First-principles data

crystal & symmetry & case & method & result & observed \\
\hline
La$_2$SbP & P4/mmm, No. 123 & - & DFT-PBEsol & transverse speed of sound in a polycrystal 2.509 km/s; elastic Debye temperature 266.5 K & - \\
half-Heusler ScNiSb & - & uniaxial strain ε = +1.2% along [001] & DFT-PBEsol & energy relative to the unstrained cell 1.457 meV/atom; uniaxial stress, positive in tension 2.170 GPa & - \\
SrZn$_2$As$_2$ & P$\bar{3}$m1, No. 164 & - & PET-OMAD-S (machine-learned potential) & elastic constant C44 29.80 GPa; Poisson's ratio (Hill average) 0.249; longitudinal speed of sound in a polycrystal 4.308 km/s; transverse speed of sound in a polycrystal 2.491 km/s; elastic Debye temperature 294.6 K & - \\
IrCu2 & I4/mmm & - & DFT-PBEsol & resistivity at 300 K 10.7 μΩ cm & - \\
NaInO2 & R-3m & - & DFT-PBEsol & volume 12.4 Å³ per atom & - \\
rock salt ScS & - & uniaxial strain ε = +1.5% along [110] & DFT (r2SCAN) & volume 17.8 Å³ per atom & unstrained ScS (Fm-3m): volume 17.23 Å³/atom (diffraction) \\
NiSn$_2$ & P$\bar{3}$m1, No. 164 & - & DFT-PBEsol & density of states within about 0.2 eV of the Fermi level 0.412 states/eV per atom; mean Fermi velocity 9.049 10⁵ m/s; shear modulus (Hill average) 26.47 GPa; Young's modulus (Hill average) 71.30 GPa; elastic constant C11 99.76 GPa; elastic constant C12 56.83 GPa & - \\
L12 HfRh$_3$ & - & -1.2% biaxial strain parallel to (001) & MACE-MPA-0 (machine-learned potential) & energy relative to the unstrained cell 3.814 meV/atom; mean in-plane stress, positive in tension -3.373 GPa & - \\